Computed values

r²SCAN+rVV10 gives tetragonal Pd5Tl2Se2 in P4/mmm a volume per atom of 19.4 Å^3/atom.
r²SCAN gives CaPt4Si4 in I4/m a volume per atom of 17.8 Å^3/atom.
r²SCAN gives hexagonal Y3Be2Si4 in P-62m a volume per atom of 17.8 Å^3/atom.
r²SCAN gives hexagonal LiCdGa in P-6m2 a volume per atom of 18.6 Å^3/atom.
HSE gives MgSnGeO5 in C2/c a volume per atom of 12.9 Å^3/atom.
GGA-PBEsol gives Sc2Cd6SnC in R3m a volume per atom of 20.2 Å^3/atom.
r²SCAN+rVV10 gives Tl2Pb(SeO4)2 in R-3m a volume per atom of 16.0 Å^3/atom.
r²SCAN+rVV10 predicts that cubic Hg3Se2Br2 in I2_13 has a volume per atom of 29.1 Å^3/atom. As measured, Hg3Se2Br2 (C2/m) has a volume of 28.79 Å³/atom (diffraction).
r²SCAN+rVV10 gives TlInS2 in P63/mmc a volume per atom of 23.8 Å^3/atom. Experiment gives TlInS2 (R-3m) a volume of 23.39 Å³/atom (diffraction).
GGA-PBEsol gives HfTi2O in Cmmm a volume per atom of 14.2 Å^3/atom.
GGA-PBEsol predicts that cubic La2ScMg in Fm-3m has a volume per atom of 29.4 Å^3/atom.
r²SCAN+rVV10 gives RbAuTe in P-6m2 a volume per atom of 32.9 Å^3/atom. Experiment gives RbAuTe (P63/mmc) a volume of 32.81 Å³/atom (diffraction).
r²SCAN predicts that hexagonal TcBe2 in P6_3/mmc has a volume per atom of 9.7 Å^3/atom.
r²SCAN gives tetragonal MgPd2Be in P4/mmm a volume per atom of 13.5 Å^3/atom.
r²SCAN predicts that rhombohedral Zr3Al4C6 in R-3m has a volume per atom of 12.2 Å^3/atom. Experiment gives Zr3Al4C6 (R3m) a volume of 11.97 Å³/atom (diffraction).
r²SCAN predicts that tetragonal Lu8Os3O12F24 in P-4m2 has a volume per atom of 16.6 Å^3/atom.
r²SCAN gives monoclinic NaTi3N4 in C2/m a volume per atom of 9.9 Å^3/atom.
r²SCAN gives tetragonal Rb2CoH5 in P4/mmm a volume per atom of 16.1 Å^3/atom.
r²SCAN+rVV10 gives rhombohedral palladium monotelluride in R-3m a volume per atom of 22.6 Å^3/atom. When PdTe (P63/mmc) is measured, the volume is 21.17 Å³/atom (diffraction).
r²SCAN gives tetragonal Na2Sr2Pd in I4/mmm a volume per atom of 36.0 Å^3/atom.
r²SCAN predicts that trigonal BaB2O3F2 in P31m has a volume per atom of 10.9 Å^3/atom.
GGA-PBEsol gives YOsH3 in Cmcm a volume per atom of 9.9 Å^3/atom.
optB86b-vdW gives Bi2InAlSe6 in P3m1 a volume per atom of 27.4 Å^3/atom.
r²SCAN predicts that monoclinic Pt3Al5Si in C2/c has a volume per atom of 16.8 Å^3/atom.